* tetragonal Bi2O2Se in I4/mmm, (101) slab, film 7.4 angstroms in thickness: PBEsol valence band maximum below the vacuum level 4.77 eV [observed: Bi2O2Se (I4/mmm): ionisation energy = 5.1 eV (n-type, valence band level)]
* cinnabar CdTe in P3121, (10-10) slab, film 9.1 angstroms in thickness: PBE valence band maximum below the vacuum level 4.98 eV [observed: CdTe (F-43m): ionisation energy = 5.78 eV]
* monoclinic Hf2S3Se3Zr in Cm, ultrathin sheet, 3 ML: PBE+D3(BJ) valence band maximum below the vacuum level 5.68 eV
* KYS2 in R-3m, (11-20) surface, 6.1 Å film: SCAN valence band maximum below the vacuum level 4.47 eV
* monoclinic NbO4Y in P2/c, (001) slab, film 7.9 angstroms in thickness: PBE valence band maximum below the vacuum level 7.22 eV
* Ga2SeS in R3m, sheet, 1 layer: RPBE+D3(BJ) (remark: doubtful) valence band maximum below the vacuum level 6.05 eV
* HfSnO4 in P21/m, (010) surface, 5.2 Å film: PBE valence band maximum below the vacuum level 6.14 eV
* CSi3 in P3m1, (11-20) surface, 8.4 Å film: PBEsol valence band maximum below the vacuum level 4.65 eV
* monoclinic C2GeSi2Sn in Cm, (010) slab, film 6.9 angstroms in thickness: r2SCAN valence band maximum below the vacuum level 4.94 eV
* rhombohedral ordered GaTe0.5Se0.5 in R3m, ultrathin sheet, 1 monolayer: optB86b-vdW (remark: doubtful) valence band maximum below the vacuum level 5.21 eV
* ferroelectric orthorhombic HfO2, (010) slab, film 5.1 angstroms in thickness: LDA valence band maximum below the vacuum level 7.53 eV
* orthorhombic Al2O5Si in Cmcm, (001) slab, film 4.5 angstroms in thickness: HSE06@PBE valence band maximum below the vacuum level 6.59 eV
* tetragonal SSeSn in I41md, (110) slab, film 7.9 angstroms in thickness: HSE06 valence band maximum below the vacuum level 6.34 eV
* hexagonal AlInO3 in P63/mmc, (10-10) slab, film 8.5 angstroms in thickness: r2SCAN valence band maximum below the vacuum level 5.90 eV
* monoclinic GeN2OSi in P21, (100) slab, film 4.8 angstroms in thickness: PBE valence band maximum below the vacuum level 6.88 eV
* rutile GeO2 in P42/mnm, (101) surface, 12.1 Å film: r2SCAN valence band maximum below the vacuum level 7.64 eV
* baddeleyite-type NOTa, (010) slab, film 5.1 angstroms in thickness: HSE06@PBE valence band maximum below the vacuum level 4.11 eV
* orthorhombic AsZn, (010) slab, film 7.3 angstroms in thickness: PW91 valence band maximum below the vacuum level 4.93 eV
* alpha-GeSe in Pnma, ultrathin sheet, 2 ML: HSE06 valence band maximum below the vacuum level 4.82 eV [observed: GeSe (orthorhombic (GeS-type, Pnma)): ionisation energy = 5.47 eV (photoemission)]
* rhombohedral ordered HgS0.2Se0.8 in R3m, (11-20) slab, film 6.5 angstroms in thickness: PBEsol valence band maximum below the vacuum level 5.32 eV
* orthorhombic GeSeSnTe in Pmc21, ultrathin sheet, 2 ML: rev-vdW-DF2 (remark: doubtful) valence band maximum below the vacuum level 4.44 eV
* In3SSe2, ultrathin sheet: r2SCAN valence band maximum below the vacuum level 6.39 eV
* tetragonal BrHSr in P4/nmm, (100) slab, film 8.4 angstroms in thickness: r2SCAN valence band maximum below the vacuum level 5.64 eV
* monoclinic Cl6Mg2Zn in C2/m, ultrathin sheet, 1 monolayer: HSE06@PBE valence band maximum below the vacuum level 8.98 eV